Simulation summary

ordered Ba0.5Sr0.5CdBiH (P4mm), 1/1 SL; PET-OMAD-S (machine-learned potential); Hill shear modulus 19.93 GPa; aggregate Young's modulus Y (VRH) 50.26 GPa; highest phonon frequency at q = 0 for the cell used in the calculation 717.2 cm⁻¹; Voigt-Reuss-Hill Poisson ratio ν_VRH 0.261; polycrystalline longitudinal sound velocity 2.857 km/s; vt (polycrystal) 1.625 km/s
CaCuBi (F-43m); PET-OMAD-S (machine-learned potential); Hill shear modulus 34.67 GPa; aggregate Young's modulus Y (VRH) 85.24 GPa; elastic stiffness c11 104.1 GPa; elastic stiffness c12 26.71 GPa; elastic stiffness c44 32.21 GPa; Voigt-Reuss-Hill Poisson ratio ν_VRH 0.229
Sc3Pt2 (P-3m1); PET-MAD-S 1.6 (machine-learned potential); Hill shear modulus 41.08 GPa; aggregate Young's modulus Y (VRH) 109.4 GPa; elastic stiffness c11 160.2 GPa; elastic stiffness c12 80.70 GPa; elastic stiffness c13 84.96 GPa; elastic stiffness c33 152.9 GPa
TaNbGaC (Pc), 2/2 SL; PET-MAD-S 1.6 (machine-learned potential); Hill shear modulus 102.4 GPa; aggregate Young's modulus Y (VRH) 257.1 GPa; Voigt-Reuss-Hill Poisson ratio ν_VRH 0.256; polycrystalline longitudinal sound velocity 5.492 km/s; vt (polycrystal) 3.146 km/s; elastic Debye temperature θD 429.0 K
ordered Cr2As0.5P0.5 (P4/mmm), 1/1 SL; DFT (PBEsol) (remark: not the ground state); Hill shear modulus 39.88 GPa; aggregate Young's modulus Y (VRH) 110.8 GPa; Voigt-Reuss-Hill Poisson ratio ν_VRH 0.389; polycrystalline longitudinal sound velocity 5.912 km/s; vt (polycrystal) 2.517 km/s; elastic Debye temperature θD 353.1 K
BaInSnH (P3m1); SevenNet-l3i5 (machine-learned potential); Hill shear modulus 12.93 GPa; aggregate Young's modulus Y (VRH) 34.31 GPa; elastic stiffness c11 60.73 GPa; elastic stiffness c12 30.19 GPa; elastic stiffness c13 22.31 GPa; elastic stiffness c33 37.69 GPa
ScCo2Al2 (I4/mmm); PET-OMat-S (machine-learned potential); Hill shear modulus 33.23 GPa; aggregate Young's modulus Y (VRH) 90.69 GPa; elastic stiffness c11 155.4 GPa; elastic stiffness c12 88.27 GPa; elastic stiffness c13 91.73 GPa; elastic stiffness c33 150.8 GPa
MnCoFe2Al8 (P4/mmm), 1/1 SL; r2SCAN meta-GGA (remark: doubtful); Hill shear modulus 61.53 GPa; aggregate Young's modulus Y (VRH) 150.3 GPa; elastic stiffness c11 91.22 GPa; elastic stiffness c12 81.57 GPa; elastic stiffness c13 79.12 GPa; elastic stiffness c33 186.1 GPa
TaNbN2 (Pmma), 1 + 1 superlattice; PET-OMat-S (machine-learned potential); Hill shear modulus 177.8 GPa; aggregate Young's modulus Y (VRH) 453.6 GPa; Voigt-Reuss-Hill Poisson ratio ν_VRH 0.276; polycrystalline longitudinal sound velocity 7.048 km/s; vt (polycrystal) 3.920 km/s; elastic Debye temperature θD 587.4 K
MgZrCo2Ni2 (Imm2), 1 + 1 superlattice; PET-OMat-S (machine-learned potential); Hill shear modulus 70.46 GPa; aggregate Young's modulus Y (VRH) 181.2 GPa; highest phonon frequency at q = 0 for the cell used in the calculation 335.2 cm⁻¹; Voigt-Reuss-Hill Poisson ratio ν_VRH 0.286; polycrystalline longitudinal sound velocity 5.696 km/s; vt (polycrystal) 3.118 km/s
zinc-blende HgSe (F-43m); r2SCAN meta-GGA; Hill shear modulus 13.71 GPa; aggregate Young's modulus Y (VRH) 37.68 GPa; elastic stiffness c11 59.39 GPa; elastic stiffness c12 45.17 GPa; elastic stiffness c44 21.24 GPa; Voigt-Reuss-Hill Poisson ratio ν_VRH 0.374; vs experiment: shear modulus = 14.8 GPa (isotropic average of measured elastic constants), C11 = 61 GPa (300 K), C12 = 51.05 GPa (0 K, 10 MHz ultrasonic pulse-echo), C44 = 23 GPa (single crystal), Poisson's ratio = 0.361 (isotropic average of measured elastic constants)
ordered In0.5Ga0.5P (P3m1), 1/1 SL; HSE06 hybrid DFT; Hill shear modulus 43.60 GPa; aggregate Young's modulus Y (VRH) 110.6 GPa; Voigt-Reuss-Hill Poisson ratio ν_VRH 0.268; empirical-model Hv 6.583 GPa; polycrystalline longitudinal sound velocity 5.554 km/s; vt (polycrystal) 3.125 km/s
CaSn2Se3 (P-3m1); DFT (PBEsol); Hill shear modulus 30.40 GPa; aggregate Young's modulus Y (VRH) 76.83 GPa; elastic stiffness c11 90.99 GPa; elastic stiffness c12 28.14 GPa; elastic stiffness c13 41.91 GPa; elastic stiffness c33 82.32 GPa
ordered Cd0.5Zn0.25Hg0.25S (Pc), 2/2 SL; PET-OMat-S (machine-learned potential); Hill shear modulus 20.16 GPa; aggregate Young's modulus Y (VRH) 53.89 GPa; Voigt-Reuss-Hill Poisson ratio ν_VRH 0.336; polycrystalline longitudinal sound velocity 3.966 km/s; vt (polycrystal) 1.969 km/s; elastic Debye temperature θD 225.9 K
PdPtB (P2/m), 2/2 SL; MACE-MPA-0 (machine-learned potential) (remark: doubtful: it relaxed to a cell whose proportions differ from the given one's by over 8%); Hill shear modulus 36.83 GPa; aggregate Young's modulus Y (VRH) 104.1 GPa; Voigt-Reuss-Hill Poisson ratio ν_VRH 0.413; polycrystalline longitudinal sound velocity 4.374 km/s; vt (polycrystal) 1.682 km/s; elastic Debye temperature θD 239.8 K
ordered Zn0.5Cd0.5CN2 (P-3m1), 3/3 SL; rVV10; Hill shear modulus 22.37 GPa; aggregate Young's modulus Y (VRH) 62.44 GPa; Voigt-Reuss-Hill Poisson ratio ν_VRH 0.396; polycrystalline longitudinal sound velocity 5.454 km/s; vt (polycrystal) 2.268 km/s; elastic Debye temperature θD 330.9 K
ordered NiZr0.5Ti0.5 (P-1), 4/4 SL; EAM (force field) (remark: doubtful: it relaxed to a cell whose proportions differ from the given one's by over 8%); Hill shear modulus 41.44 GPa; aggregate Young's modulus Y (VRH) 111.8 GPa; Voigt-Reuss-Hill Poisson ratio ν_VRH 0.348; polycrystalline longitudinal sound velocity 5.020 km/s; vt (polycrystal) 2.420 km/s; elastic Debye temperature θD 328.1 K
CoPdB2 (P21/c), 2 + 2 superlattice; PET-OMat-S (machine-learned potential); Hill shear modulus 66.71 GPa; aggregate Young's modulus Y (VRH) 183.9 GPa; Voigt-Reuss-Hill Poisson ratio ν_VRH 0.378; polycrystalline longitudinal sound velocity 6.341 km/s; vt (polycrystal) 2.808 km/s; elastic Debye temperature θD 450.7 K
CuPtCo2O4 (P2/c), 2/2 SL; SevenNet-l3i5 (machine-learned potential); Hill shear modulus 38.37 GPa; aggregate Young's modulus Y (VRH) 101.8 GPa; Voigt-Reuss-Hill Poisson ratio ν_VRH 0.327; polycrystalline longitudinal sound velocity 4.229 km/s; vt (polycrystal) 2.145 km/s; elastic Debye temperature θD 322.2 K
ScInTe2 (R3m); PET-OMat-S (machine-learned potential); Hill shear modulus 18.05 GPa; aggregate Young's modulus Y (VRH) 45.40 GPa; elastic stiffness c11 50.58 GPa; elastic stiffness c12 18.20 GPa; elastic stiffness c13 20.45 GPa; elastic stiffness c33 63.50 GPa
Ta4CuGa (I422); MACE-MPA-0 (machine-learned potential); Hill shear modulus 57.05 GPa; aggregate Young's modulus Y (VRH) 155.1 GPa; elastic stiffness c11 252.7 GPa; elastic stiffness c12 173.9 GPa; elastic stiffness c13 138.3 GPa; elastic stiffness c33 251.6 GPa
Ni2BC (C2/m), 2/2 SL; PET-OMat-S (machine-learned potential); Hill shear modulus 70.55 GPa; aggregate Young's modulus Y (VRH) 190.9 GPa; Voigt-Reuss-Hill Poisson ratio ν_VRH 0.353; polycrystalline longitudinal sound velocity 6.625 km/s; vt (polycrystal) 3.158 km/s; elastic Debye temperature θD 523.8 K
Hf2V4AsP (C2/m), 2 + 2 superlattice; PET-MAD-S 1.6 (machine-learned potential); Hill shear modulus 78.63 GPa; aggregate Young's modulus Y (VRH) 202.7 GPa; Voigt-Reuss-Hill Poisson ratio ν_VRH 0.289; polycrystalline longitudinal sound velocity 5.409 km/s; vt (polycrystal) 2.947 km/s; elastic Debye temperature θD 394.4 K
RhLiZnGa (Pm), 1/1 SL; PET-OMAD-S (machine-learned potential); Hill shear modulus 46.81 GPa; aggregate Young's modulus Y (VRH) 122.4 GPa; highest phonon frequency at q = 0 for the cell used in the calculation 468.5 cm⁻¹; Voigt-Reuss-Hill Poisson ratio ν_VRH 0.308; polycrystalline longitudinal sound velocity 4.722 km/s; vt (polycrystal) 2.488 km/s
Cd3Zn3SeSTe4 (Pm), 1/1 SL; PET-MAD-S 1.6 (machine-learned potential); Hill shear modulus 18.73 GPa; aggregate Young's modulus Y (VRH) 49.41 GPa; highest phonon frequency at q = 0 for the cell used in the calculation 263.4 cm⁻¹; Voigt-Reuss-Hill Poisson ratio ν_VRH 0.319; polycrystalline longitudinal sound velocity 3.575 km/s; vt (polycrystal) 1.843 km/s
TiRhCu4 (F-43m); r2SCAN meta-GGA; Hill shear modulus 64.86 GPa; aggregate Young's modulus Y (VRH) 174.2 GPa; elastic stiffness c11 292.9 GPa; elastic stiffness c12 131.2 GPa; elastic stiffness c44 55.97 GPa; Voigt-Reuss-Hill Poisson ratio ν_VRH 0.343
CoNiInBi (Pmn21); PET-OMat-S (machine-learned potential); Hill shear modulus 37.07 GPa; aggregate Young's modulus Y (VRH) 97.94 GPa; Voigt-Reuss-Hill Poisson ratio ν_VRH 0.321; polycrystalline longitudinal sound velocity 3.751 km/s; vt (polycrystal) 1.925 km/s; elastic Debye temperature θD 243.5 K
Ca2CuZn4Ge3 (P-4m2); PET-OMAD-S (machine-learned potential); Hill shear modulus 22.40 GPa; aggregate Young's modulus Y (VRH) 60.68 GPa; elastic stiffness c11 118.9 GPa; elastic stiffness c12 30.01 GPa; elastic stiffness c13 49.42 GPa; elastic stiffness c33 135.8 GPa
InBiSe2 (R-3m); DFT (PBEsol); Hill shear modulus 22.70 GPa; aggregate Young's modulus Y (VRH) 57.96 GPa; elastic stiffness c11 78.31 GPa; elastic stiffness c12 24.65 GPa; elastic stiffness c13 34.32 GPa; elastic stiffness c33 51.03 GPa
Mg4Ta2Pd3Pt3 (P4/mmm), 1/1 SL; PET-MAD-S 1.6 (machine-learned potential); Hill shear modulus 53.33 GPa; aggregate Young's modulus Y (VRH) 139.9 GPa; elastic stiffness c11 186.9 GPa; elastic stiffness c12 79.65 GPa; elastic stiffness c13 106.0 GPa; elastic stiffness c33 154.5 GPa
Sr3MgSe4 (P4/mmm); PET-MAD-S 1.6 (machine-learned potential); Hill shear modulus 31.97 GPa; aggregate Young's modulus Y (VRH) 78.36 GPa; elastic stiffness c11 86.49 GPa; elastic stiffness c12 36.15 GPa; elastic stiffness c13 18.72 GPa; elastic stiffness c33 108.2 GPa
Hf4In (Immm); PET-OMat-S (machine-learned potential); Hill shear modulus 47.54 GPa; aggregate Young's modulus Y (VRH) 123.0 GPa; highest phonon frequency at q = 0 for the cell used in the calculation 140.3 cm⁻¹; Voigt-Reuss-Hill Poisson ratio ν_VRH 0.294; polycrystalline longitudinal sound velocity 3.633 km/s; vt (polycrystal) 1.963 km/s